{"formula": "CdBeGe2P4", "sg": "I-4", "xc": "LDA", "remark": "doubtful: it includes the strain energy of another functional's geometry", "energy of formation [eV per atom]": -0.15}
{"formula": "SnHg2ZnTe4", "sg": "R3m", "xc": "optPBE-vdW", "remark": "doubtful: it includes the strain energy of another functional's geometry", "energy of formation [eV per atom]": -0.12}
{"formula": "ScTi2B6", "sg": "P6/mmm", "xc": "GGA-PBEsol", "elastic constant C33 [GPa]": 441.2, "elastic constant C44 [GPa]": 250.9, "Poisson's ratio (Hill average)": 0.113, "longitudinal speed of sound in a polycrystal [km/s]": 11.60, "transverse speed of sound in a polycrystal [km/s]": 7.663, "elastic Debye temperature [K]": 1209}
{"formula": "BiAgSb2Te4", "sg": "Pmmm", "xc": "GGA-PBEsol", "energy relative to the I4/mmm order [meV/atom]": -3.267}
{"formula": "WVGe", "sg": "P4/nmm", "xc": "mBEEF", "volume [Å³ per atom]": 14.9}
{"formula": "RhRb3O4", "sg": "I4/mmm", "case": "[100] axis strained uniaxially by -2%", "xc": "GGA-PBEsol", "density of states within about 0.2 eV of the Fermi level [states/eV per atom]": 0.540, "spin polarisation near the Fermi level [%]": 98.90, "largest spin moment on one atom [μB]": 0.902, "energy relative to the unstrained cell [meV/atom]": 1.731, "uniaxial stress, positive in tension [GPa]": -1.380}
{"formula": "CuNaH2S2", "sg": "Pm", "xc": "r²SCAN", "hole mass (harmonic mean over directions) [m_e]": 0.688}
{"formula": "Lu3PbC", "sg": "Pm-3m", "xc": "LAK", "volume [Å³ per atom]": 22.6}
{"formula": "MnV5Cr2", "sg": "I4/mmm", "xc": "r²SCAN+rVV10", "remark": "doubtful: a missing or small moment may come from starting with too little spin, or none", "volume [Å³ per atom]": 12.2}
{"formula": "Hg2Cd5S4Se3", "sg": "R3m", "case": "on the lattice of Hg2Zn5S4Se3", "xc": "N12", "theoretical band gap [eV]": 0.39}
{"formula": "silver(I) arsenate (Ag3AsO4)", "sg": "R3c", "case": "[11-20] axis strained uniaxially by -0.5%", "experiment": "unstrained Ag3AsO4 (P-43n): band gap = 1.55 eV (powder, diffuse reflectance)", "xc": "SCAN", "theoretical smallest direct gap [eV]": 0.380}
{"formula": "NbTe2", "sg": "P63/mmc", "case": "+2% biaxial strain in the (0001) plane", "xc": "LDA", "density of states within about 0.4 eV of the Fermi level [states/eV per atom]": 0.689}